GFN1-xTB (tight binding) predicts that trigonal GeSi₃ (P3m1) (biaxial ε∥ = -3%, (0001) plane) (remark: doubtful: the gap is so narrow that the bands may be inverted) has a hole effective mass (harmonic mean over directions) of 0.332 m₀. DFT-PBEsol gives orthorhombic CaZn₃O₄ (Amm2) a θD^el of 326.6 K. DFT-PBEsol gives InAl2Sb2As (Imm2) a bulk modulus of 54 GPa. DFT-PBE predicts that rhombohedral SrAl₂ZrO₆ (R32) (remark: doubtful: it includes the strain energy of another functional's geometry) has an enthalpy of formation of -3.07 eV atom⁻¹. MACE-MPA-0 (machine-learned potential) predicts that monoclinic ZrTa₂C₃ (C2/c) has an enthalpy of formation of -0.76 eV atom⁻¹. DFT-PBE gives monoclinic GeSi₂O₆ (C2) (biaxial ε∥ = -2%, (001) plane) a computed band-gap energy of 4.63 eV. DFT-PBE predicts that trigonal Al₃PAs₂ (P3m1) (lattice fixed to that of Ga₃PAs₂) has a Hill shear modulus of 42.06 GPa, a VRH Young's modulus of 105.2 GPa, an elastic stiffness coefficient c11 of 134.2 GPa, an elastic stiffness coefficient c12 of 42.77 GPa and an elastic stiffness coefficient c13 of 34.45 GPa. DFT-PBEsol gives cubic MnPtAs (F4̄3m) (FM ordering) an electronic density of states near the Fermi level (within about 0.4 eV) of 0.304 states/eV per atom, a spin polarisation in the vicinity of the Fermi level of 80.32 % and a max. atomic spin moment ms of 3.733 Bohr magnetons. DFT-PBE predicts that Lu4MnGa12 (Im-3m) has a lattice parameter a of 8.532 Å. rev-vdW-DF2 predicts that tetragonal PbSnO₂ (P4/nmm) has a bulk modulus of 33 GPa. DFT (LDA) gives rhombohedral TiNbCN (R3m) an electronic density of states near the Fermi level (within about 0.2 eV) of 0.338 states/eV per atom and a Fermi-surface average of vF of 6.382 10⁵ m/s. HSE06@PBE predicts that monoclinic SnBr₄ (P2₁/c) (pressurized to 4 GPa) has a computed direct band gap of 3.253 eV. PBE+U predicts that orthorhombic GdTlVO₄ (Pnma) has a max. atomic spin moment ms of 6.850 Bohr magnetons. DFT-r2SCAN predicts that rhombohedral Hf₂Mo₂N₃ (R3m) has an electronic density of states near the Fermi level (within about 0.2 eV) of 0.546 states/eV per atom. rVV10 predicts that hexagonal Ge2Sb2Te5 (P-3m1) (-1.6% biaxial strain in the (0001) plane) has an ε⊥ (normal to the (0001) plane) of 1.612 %. SevenNet-0 (machine-learned potential) predicts that rhombohedral MgZnSn₂O₆ (R3) has a Hill shear modulus of 51.08 GPa, a VRH Young's modulus of 136.9 GPa, an elastic stiffness coefficient c11 of 254.9 GPa, an elastic stiffness coefficient c12 of 124.9 GPa, an elastic stiffness coefficient c13 of 89.04 GPa and an elastic stiffness coefficient c33 of 194.2 GPa. DFT-PBEsol predicts that orthorhombic FeB (Pnma) (-3% [100] uniaxial strain) has an electronic density of states near the Fermi level (within about 0.2 eV) of 0.832 states/eV per atom, a spin polarisation in the vicinity of the Fermi level of -80.38 %, a max. atomic spin moment ms of 1.112 Bohr magnetons and a strain energy Es of 4.323 meV/atom. When unstrained FeB (Pnma) is measured, the ordered moment is 1.1 μB (for Fe, 4 K, magnetisation). DFT-PBEsol gives monoclinic ZrVMoSi₆ (P2) (biaxial ε∥ = +1.6%, (001) plane) a distance from molybdenum to the furthest atom in its first coordination sphere of 2.791 Å and an ε⊥ (normal to the (001) plane) of -0.750 %. DFT-PBE predicts that trigonal BaCd₂P₂ (P3̄m1) (lattice fixed to that of BaCd₂As₂) has an elastic stiffness coefficient c33 of 70.53 GPa, an elastic stiffness coefficient c44 of 23.94 GPa, a Poisson's ratio (Voigt–Reuss–Hill average) of 0.195, a polycrystalline longitudinal elastic wave velocity vl of 3.748 km/s, a transverse elastic wave velocity in the polycrystal of 2.307 km/s and a θD^el of 248.3 K. revPBE gives orthorhombic MgSn₃O₄ (Amm2) a computed band-gap energy of 0.98 eV. DFT-PBEsol predicts that tetragonal LuTaO₄ (P4̄m2) (pressurized to 5 GPa) has a computed band-gap energy of 2.00 eV. DFT-PBEsol predicts that perovskite LaLuO₃ (biaxial ε∥ = +1.6%, (010) plane) has a distance from lanthanum to the furthest atom in its first coordination sphere of 2.971 Å and an ε⊥ (normal to the (010) plane) of -1.564 %. DFT-PBE predicts that monoclinic Si₅GeN₈ (Pm) has a cell volume per atom of 11.0 Å³/atom. MACE-MPA-0 (machine-learned potential) predicts that orthorhombic Li₂CdSiO₄ (C222₁) (+0.5% [001] uniaxial strain) has a cell volume per atom of 12.3 Å³/atom. Experiment gives unstrained Li2CdSiO4 (Pnma) a volume of 11.11 Å³/atom (diffraction). DFT-r2SCAN gives Ni3Si (Pm-3m) (+3.6% biaxial strain in the (111) plane, other dimensions held) (remark: doubtful) an electronic density of states near the Fermi level (within about 0.2 eV) of 0.459 states/eV per atom. GFN1-xTB (tight binding) gives trigonal InGaAlP₃ (P3m1) (P3m1 ordering, 17% unlike pairs) a cell volume per atom of 23.1 Å³/atom. DFT-PBEsol predicts that MnZnTi2O6 (R3) has a max. atomic spin moment ms of 4.210 Bohr magnetons. DFT-PBE gives body-centered cubic Pb a ρ of 10.79 g/cc, a nearest-neighbor distance averaged over all atoms of 3.460 Å, a lattice parameter a of 3.995 Å and a smallest separation between any lead atom and another atom of 3.460 Å. Measurements on Pb (Fm-3m) find a density of 11.35 g/cm³ (rolled). GFN1-xTB (tight binding) predicts that Ge3Si5 (R3m) has a cell volume per atom of 22.8 Å³/atom. DFT-r2SCAN predicts that orthorhombic SrCaAsI (Pmm2) (biaxial ε∥ = +0.5%, (001) plane) has a hole effective mass (harmonic mean over directions) of 0.898 m₀. DFT-PBE predicts that hexagonal SnSiO₄ (P6₃) has a lattice parameter a of 5.385 Å, a unit-cell parameter c of 9.457 Å, a ρ of 2.948 g/cc, a nearest-neighbor distance averaged over all atoms of 1.688 Å, a distance from oxygen to the closest atom in its first coordination shell of 1.626 Å and a distance from oxygen to the furthest atom in its first coordination sphere of 1.650 Å. HSE06@PBE gives orthorhombic HfSnO₄ (Cmmm) (+2.4% [100] uniaxial strain) a computed band-gap energy of 4.01 eV.